DFT results

DFT-r2SCAN run on Mn4SnSb3 in P-6m2, #187 finished: m(Sn) = -0.22 μB
DFT-r2SCAN run on CaAm2(BO3)2 in C2/m, #12 finished: m(Am) = 6.32 μB
DFT-r2SCAN run on Li8InO6 in R-3, #148 finished: m(O) = 0.15 μB
r2SCAN+rVV10 run on K4NaCe3Se8 in R-3m, #166 finished: m(Ce) = 0.42 μB
DFT-r2SCAN run on PuRuAsH2 in Cmcm finished: m(Pu) = 4.40 μB, m(Ru) = 0.06 μB, m(As) = -0.09 μB
DFT-r2SCAN run on Cr2FeC in Pnma finished: m(Fe) = 1.64 μB
DFT-r2SCAN run on SrLaNi10 in Pmmm, #47 finished: m(Sr) = -0.04 μB, m(La) = -0.09 μB
DFT-r2SCAN run on CuCr4Se8 in F-43m, #216 finished: m(Cu) = -0.13 μB, m(Cr) = 2.76 μB
r2SCAN+rVV10 run on K3LaPu2S6 in C2/m finished: m(Pu) = 4.74 μB
DFT-r2SCAN run on O3-type sodium chromium disulfide in R-3m, #166 finished: m(Cr) = 2.82 μB, m(S) = -0.06 μB; vs lab value: ordered moment = 3 μB (O3-type layered, rhombohedral, for Cr, quoted experimental value)
DFT-r2SCAN run on Na2PbNpF8 in Pmmm, #47 finished: m(Np) = 2.61 μB
DFT-r2SCAN run on Hf2TiPd9 in P4/mmm, #123 finished: m(Ti) = 0.34 μB